{"compound": "Ta3Se4", "space_group": "C2/m", "system": "on the lattice of Ta3Te4", "method": "DFT-PBE", "computed band gap Eg [eV]": 0.00}
{"compound": "Pb2SSe", "space_group": "P4/nmm", "system": "[100]–[001] shear strain: +2.25%", "method": "DFT-HSE06", "computed band gap Eg [eV]": 0.76, "experiment": "unstrained PbS0.5Se0.5 (alloy, Fm-3m): band gap 0.33 eV (300 K)"}
{"compound": "SnGeSe2", "space_group": "Pmc21", "system": "+1.5% biaxial strain in the (001) plane", "method": "GW (G0W0 from PBEsol)", "computed band gap Eg [eV]": 0.97}
{"compound": "Zr2NbV2Re", "space_group": "C2/m", "system": "-1.5% (010) biaxial strain", "method": "DFT-PBE", "computed band gap Eg [eV]": 0.00}
{"compound": "rock-salt InN", "space_group": "Fm-3m", "system": "+0.75% biaxial strain in the (001) plane", "method": "DFT-PBE", "computed band gap Eg [eV]": 0.00, "experiment": "unstrained InN (P63mc): band gap 0.7 eV (photoluminescence)"}
{"compound": "HfSTe", "system": "sheet, in-plane strain: +1.5%, biaxial", "method": "HSE06@PBE", "computed band gap Eg [eV]": 0.84}
{"compound": "MnZnTe2", "space_group": "R-3m", "system": "+2.4% uniaxial strain along [0001]", "method": "DFT-r2SCAN", "computed band gap Eg [eV]": 0.00, "experiment": "unstrained MnZnTe2 (alloy, F-43m): optical gap 2.0 eV (UV-vis-NIR absorption edge)"}
{"compound": "Sn2N2ClBr", "system": "sheet", "method": "DFT-HSE06", "computed band gap Eg [eV]": 1.84}
{"compound": "TaWMo2S8", "space_group": "Imm2", "system": "+3.6% biaxial strain in the (010) plane, other dimensions held", "method": "optB88-vdW", "computed band gap Eg [eV]": 0.00}
{"compound": "SiO2", "space_group": "Ima2", "system": "+1% (001) biaxial strain", "method": "PBE0@PBE", "computed band gap Eg [eV]": 8.15, "experiment": "unstrained SiO2 (amorphous, fused silica): band gap 9.0 eV (298 K)"}
{"compound": "CrNbSe2O10", "space_group": "P4", "method": "DFT-PBE", "computed band gap Eg [eV]": 0.00}
{"compound": "Cs4InVP4", "space_group": "I222", "system": "+6.75% shear strain between [010] and [100]", "method": "PBE+SOC", "computed band gap Eg [eV]": 0.16}
{"compound": "AlTaO4", "space_group": "P-4m2", "system": "pressure: 3 GPa", "method": "DFT-PBEsol", "computed band gap Eg [eV]": 3.04}
{"compound": "LiNiP2O7", "space_group": "C2", "system": "-0.8% (100) biaxial strain", "method": "HSEsol", "computed band gap Eg [eV]": 1.58}
{"compound": "B33 CuZr", "method": "SCAN", "computed band gap Eg [eV]": 0.00}
{"compound": "B2AlSb3", "space_group": "Imm2", "method": "vdW-DF", "computed band gap Eg [eV]": 0.62}
{"compound": "ZrTa2C3", "space_group": "P21/m", "system": "under uniaxial strain of -1% in the [001] direction", "method": "DFT-PBEsol", "computed band gap Eg [eV]": 0.00}
{"compound": "wurtzite AlN", "space_group": "P63mc", "method": "GLLB-SC", "computed band gap Eg [eV]": 6.44, "experiment": "band gap 6.3 eV (direct)"}
{"compound": "zinc-blende GaP", "method": "PBE0@PBE", "computed band gap Eg [eV]": 2.92, "experiment": "band gap 2.2 eV (zincblende, 300 K)"}
{"compound": "rhombohedral Ba2BiSbO6", "system": "+1.6% equibiaxial strain in (10-10), other strain components zero", "method": "HSE06@PBE", "computed band gap Eg [eV]": 2.83}
{"compound": "Al4PAs3", "space_group": "R3m", "system": "+3% biaxial strain in the (0001) plane", "method": "GW (G0W0 from PBE)", "remark": "doubtful: the k-mesh, or the interpolation on it, may be too coarse", "computed band gap Eg [eV]": 1.84}
{"compound": "Fe6CoNi", "space_group": "P4/mmm", "method": "DFT (LDA)", "computed band gap Eg [eV]": 0.00}
{"compound": "TlNaTiF6", "space_group": "F-43m", "method": "r2SCANh", "computed band gap Eg [eV]": 4.83}
{"compound": "MgTiO3", "space_group": "P4mm", "method": "DFT-HSE06", "computed band gap Eg [eV]": 4.69, "experiment": "MgTiO3 (geikielite, R-3): band gap 3.7 eV"}